DFT results

Compound & Space group & Case & Method & Remark & Result & observed \\
\hline
Zn$_2$Sn$_2$P$_3$As & C2 & - & GGA-PBE & - & volume 24.2 Å³/atom & - \\
Sr$_3$HfTi$_2$O$_9$ & Cmmm & - & SevenNet-0 (machine-learned potential) & - & energy of formation -3.25 eV/atom & - \\
NbMoS$_3$Se & - & 2D sheet, uniaxial Δa/a$_0$ = -0.75%, with a the shortest lattice vector & rev-vdW-DF2 & doubtful & work function 6.17 eV & - \\
CaLi2 & Fd-3m & at 1.5 GPa & GGA-PBE & - & lattice constant a 8.494 Å; density 1.170 g/cm³; mean distance to the nearest neighbour 3.176 Å; mean distance from the Li site to its 6 nearest neighbours 3.003 Å & CaLi2 (Fd-3m) at ambient pressure: a = 8.856 Å (diffraction) \\
AuCuO$_2$ & R-3m & at the lattice parameters of LaCuO$_2$ & r2SCAN meta-GGA & - & mean distance to the nearest neighbour 1.981 Å; mean distance from the Au site to its 6 nearest neighbours 2.431 Å & - \\
K$_3$NbO$_8$ & I-42m & - & revTPSS & - & computed band gap 3.01 eV & - \\
CoAgZn$_2$ & P4/mmm & (001)-plane biaxial strain: +0.5% & PW91 & - & lowest optical phonon at the zone centre (negative if imaginary) 99.21 cm⁻¹ & - \\
HfZrO$_4$ (hafnium zirconate) & Pc & - & r2SCAN meta-GGA & - & shortest distance from Zr to its first shell of neighbours 2.049 Å; longest distance from Zr to its first shell of neighbours 2.260 Å & - \\
Ca$_2$RuNbO$_6$ & P4/mmm & 1.5 GPa & revPBE & - & density of states within about 0.2 eV of the Fermi level 0.296 states/eV per atom; largest spin moment on one atom 0.000 μB & - \\
In$_2$GaAlO$_6$ & R3 & -2.4% [1-100] uniaxial strain & GGA-PBE & - & lattice constant a 5.183 Å; lattice constant c 13.88 Å; density 6.409 g/cm³; mean distance to the nearest neighbour 1.965 Å; shortest distance from Al to its first shell of neighbours 1.888 Å; longest distance from Al to its first shell of neighbours 2.036 Å & - \\
PtAlPb & Imma & - & PET-OMat-S (machine-learned potential) & - & energy of formation -0.32 eV/atom & - \\
Fe$_6$PtPd & P4/mmm & - & r2SCAN meta-GGA & - & computed band gap 0.00 eV & - \\
Li$_2$PdO$_2$ & Immm & (100)-plane biaxial strain: +3% & DFT-LDA & - & mean electronic relative permittivity 5.313 & - \\
Sn$_5$Se$_4$Te & C2/m & 0.5 GPa & GGA-PBEsol & - & volume 27.0 Å³/atom & - \\
ScInN$_2$ & P3m1 & (0001)-plane biaxial strain: -3% & PET-OMAD-S (machine-learned potential) & - & energy relative to the unstrained cell 19.88 meV/atom; mean in-plane stress, positive in tension -7.264 GPa & - \\
indium gallium aluminum nitride (InGaAl4N6) & Cm & - & r²SCAN+rVV10 & - & mean electron mass 0.27 m_e & - \\
SrScCu$_{10}$ & P6/mmm & - & PET-OMat-S (machine-learned potential) & - & volume 15.0 Å³/atom & - \\
Rb$_2$MnTe$_2$ & Ibam & (001) in-plane biaxial strain of -2.25%, no out-of-plane cell relaxation & GGA-PBEsol & - & net moment 1.00 μB/atom & - \\
VSe$_2$ (vanadium(IV) selenide) & - & 2D sheet, at the lattice parameters of NbSe$_2$ & r2SCAN meta-GGA & - & computed band gap 0.00 eV & - \\
Fe$_2$Co$_7$Ni & P3m1 & (0001)-plane biaxial strain: +4.5% & GGA-PBE & - & lattice constant a 2.603 Å; lattice constant c 19.88 Å; density 8.296 g/cm³; mean distance to the nearest neighbour 2.470 Å; shortest distance from Ni to its first shell of neighbours 2.484 Å; longest distance from Ni to its first shell of neighbours 2.603 Å & - \\
ThSbTe & P4/nmm & - & r2SCAN meta-GGA & - & volume 30.3 Å³/atom & - \\
InGa$_2$AlO$_6$ & Cm & -3% [100] uniaxial strain & DFT-LDA & - & computed smallest direct gap 1.957 eV & - \\
spinel tritin tetranitride & Fd-3m & - & GGA-PBEsol & - & energy relative to the P31c structure -151.7 meV/atom & - \\
zinc-blende ZnO & - & +5.4% shear, axes [001] and [110] & GW (G₀W₀@PBE) & - & computed smallest direct gap 1.722 eV & unstrained ZnO (zinc blende, F-43m): band gap = 3.27 eV \\